DFT results

Q: What does PBEsol give for Hf2Ti2Cr3N7 (R3m)?
A: The density of states within about 0.4 eV of the Fermi energy is 0.330 states/eV per atom, the degree of spin polarisation around E_F is -21.40 % and the maximum local spin moment is 2.171 μB.

Q: What does SCAN give for Cu2AuAl (P4/mmm) (with the lattice vectors of Pd2AuAl)?
A: The density of states within about 0.2 eV of the Fermi energy is 0.268 states/eV per atom and the average electron speed at the Fermi level is 9.205 10⁵ m/s.

Q: What does r2SCAN give for MgC2 (P4_2/mnm)?
A: The conduction-band effective mass is 0.43 mₑ.

Q: What does r2SCAN give for MnRh2WO8 (Cmmm) ((100) biaxial strain, ε = -1.2%)?
A: The total magnetic moment per atom is 0.3 μB/atom.

Q: What does r²SCAN+D3(BJ) give for Ag8CuSn3 (P3m1) (at 1 GPa)?
A: The mean atomic volume is 19 Å³/atom.

As measured, FePt (P4/mmm) has a = 2.724, c = 3.72 Å (diffraction). As measured, FePt (tetraferroplatinum, tetragonal, P4/mmm) has a density of 15.16 g/cm³.
Task: estimate the PBEsol result for L10 FePt (P4/mmm).
Answer: crystal density 15.54 g/cc, mean nearest-neighbour (NN) spacing 2.657 Å, lattice parameter a 2.686 Å, lattice parameter c 3.717 Å and mean Fe-site bond distance (CN = 12) 2.667 Å

Q: What does HSE06 give for GaAlAs2 (P3m1)?
A: The conduction-band effective mass is 0.13 mₑ.

Task: estimate the BEEF-vdW result for Fe3Cu (Cmcm).
Answer: total magnetic moment per atom 1.8 μB/atom

Q: What does SevenNet-l3i5 (machine-learned potential) give for Rb3TeO3F3 (R3) (with the lattice vectors of Cs3TeO3F3)?
A: The bulk elastic modulus is 14 GPa.

Task: estimate the LDA result for K2Se5 (C2/m) (at a pressure of 2 GPa).
Answer: hole conductivity effective mass (directional harmonic mean) 0.385 mₑ

In experiments on Rb (bcc, Im-3m), the bulk modulus is 2.5 GPa.
Task: estimate the PBEsol result for hcp Rb (P63/mmc).
Answer: bulk elastic modulus 3 GPa

Q: What does MACE-MPA-0 (machine-learned potential) give for In2Cu2Hf2Se5S (Pm) (+3% uniaxial strain along [100])?
A: The E_strain is 1.803 meV/atom and the uniaxial tensile stress (negative in compression) is 0.769 GPa.

Q: What does HSE06 give for USbBi (P4/nmm) ((001) biaxial strain, ε = +1.2%)?
A: The theoretical VBM–CBM gap is 0.0 eV.

Task: estimate the vdW-DF result for NbF5 (P4/n) (at a pressure of 4.5 GPa).
Answer: conduction-band effective mass 2.84 mₑ

Task: estimate the CHGNet 0.3.0 (machine-learned potential) result for BaMgSeSO8 (R3) (at 7.5 GPa).
Answer: mean atomic volume 12 Å³/atom

Task: estimate the r2SCAN result for CaCu4P2 (R-3m).
Answer: power reflection coefficient at 589 nm 45.13 %, n at 589 nm 3.679, extinction coefficient κ (λ = 589 nm) 2.220, n at 193 nm 1.772 and extinction coefficient κ (λ = 193 nm) 1.736